Simulation summary

Measurements on Sn (Fd-3m) find a bulk modulus of 43 GPa (diamond cubic (alpha)).
Q: What does DFT (PBE) give for α-tin?
A: The B0 is 34 GPa.

Task: estimate the Stillinger-Weber (force field) result for HgCd3S2Se2 [Pmm2] (remark: without LO-TO splitting).
Answer: highest-frequency Γ mode without LO–TO splitting 361 1/cm

Task: estimate the DFT (r2SCAN) result for W2NbTaO8 [Cmm2] (+1% biaxial strain in the (010) plane) (remark: doubtful: the cells may differ in a second way, such as a distortion that only some of them made, so their differences needn't come from the stated change).
Answer: atomic volume 11.7 Å3/atom

Task: estimate the DFT-LDA result for AlCuSiSe4 [I-4].
Answer: enthalpy of formation -0.51 eV per atom

Task: estimate the DFT (PBEsol) result for SnSiO4 [P2_1] (-1.5% biaxial strain in the (010) plane).
Answer: cell parameter a 5.250 Å, lattice parameter b 4.253 Å, cell parameter along the c axis 7.690 Å, ρ_calc 4.077 g/cm3, mean nearest-neighbor separation 1.743 Å and shortest Si nearest-neighbour distance 1.623 Å

Measurements on CsYCdSe3 (Cmcm) find an optical gap of 2.54 eV (for light along the 11.1 Å axis, at an unstated temperature, by optical absorption, on a single crystal).
Q: What does rSCAN give for CsYCdSe3 [Cmcm] (-2% biaxial strain in the (010) plane)?
A: The calculated energy gap is 2.52 eV.

Q: What does DFT (PBE) give for strontium magnesium tungstate [I4/m] (at 5 GPa) (remark: doubtful)?
A: The electron band mass is 1.20 m_0.

Task: estimate the DFT-LDA result for CdPb2I6 [P3m1].
Answer: calculated smallest direct gap 1.908 eV

Task: estimate the PBE+D3(BJ) result for Sn3GeSi2N8 [Pm] (+1.6% biaxial strain in the (010) plane) (remark: doubtful).
Answer: directional harmonic mean hole mass ⟨1/mh*⟩⁻¹ 1.949 m_0

Q: What does revPBE+D3(BJ) give for Cd2SrF6 [P-3m1]?
A: The enthalpy of formation is -2.71 eV per atom.

Experiment gives unstrained Fe0.5Co0.5 (B2, Pm-3m) an ordered moment of 3 μB (for Fe, ordered alloy, approximate value, polarised neutron diffraction).
Q: What does DFT (PBEsol) give for FeCo [R-3m] (on the lattice of PtFe)?
A: The density of states within about 0.2 eV of the Fermi energy is 1.261 states/eV per atom, the Fermi velocity averaged over the Fermi surface is 2.570 10⁵ m/s, the spin polarization around the Fermi energy is -74.27 % and the max. atomic spin moment ms is 2.783 μB.

Q: What does PET-OMat-S (machine-learned potential) give for Cd5S2Se2Te [I-4m2]?
A: The B0 is 45 GPa.

Q: What does DFT (PBEsol) give for Hg8SSe3Te4 [C2/m]?
A: The density of states within about 0.4 eV of the Fermi energy is 0.458 states/eV per atom.

In experiments on LaAlO3 (perovskite, R-3c), the band gap is 5.6 eV.
Q: What does HSE06@PBE give for lanthanum aluminum oxide [P3m1]?
A: The calculated smallest direct gap is 4.021 eV.

Q: What does PBE+D4 give for HgZnS2 [P-4m2]?
A: The electron band mass is 0.07 m_0.

Task: estimate the SevenNet-0 (machine-learned potential) result for Ni2Pd2GeSi3 [Pm] (remark: doubtful: it relaxed to a cell whose proportions differ from the given one's by over 8%; without LO-TO splitting).
Answer: highest-frequency Γ mode without LO–TO splitting 352 1/cm

Task: estimate the DFT (PBEsol) result for GeTi3O8 [R3m] (+1.2% biaxial strain in the (0001) plane).
Answer: total energy per atom referenced to zero strain 2.226 meV per atom and average in-plane stress (tensile positive) 1.390 GPa

Q: What does HSE06@PBE give for AlSrSiH [P3m1]?
A: The calculated smallest direct gap is 1.711 eV.

Task: estimate the DFT (r2SCAN) result for B2 AlSc [Pm-3m] (+4.5% biaxial strain in the (111) plane).
Answer: atomic volume 20.8 Å3/atom

Q: What does DFT (PBEsol) give for an isolated sheet of TiHfSe3Te?
A: The mean nearest-neighbor separation is 2.604 Å, the thickness excluding van der Waals radii is 3.446 Å, the cell parameter a is 3.616 Å, the lattice parameter b is 6.314 Å and the Hf-site bond length averaged over the 6 nearest neighbours is 2.703 Å.

Task: estimate the DFT (PBE) result for an isolated sheet of GeCrTe3 (+3.6% biaxial strain in its plane).
Answer: ionization potential (IP) 5.35 eV

Task: estimate the r2SCAN+D3(BJ) result for cupric fluoride [Pbca] (-1% uniaxial strain along [100]).
Answer: magnetic moment per atom 0.00 μ_B/atom

Task: estimate the DFT (PBE) result for AlGaIn2O6 [P-6m2] (remark: without LO-TO splitting).
Answer: highest-frequency Γ mode without LO–TO splitting 695 1/cm

Task: estimate the revTPSS result for Ni3Se2 [R32] (on the lattice of Ni3S2).
Answer: density of states within about 0.2 eV of the Fermi energy 0.366 states/eV per atom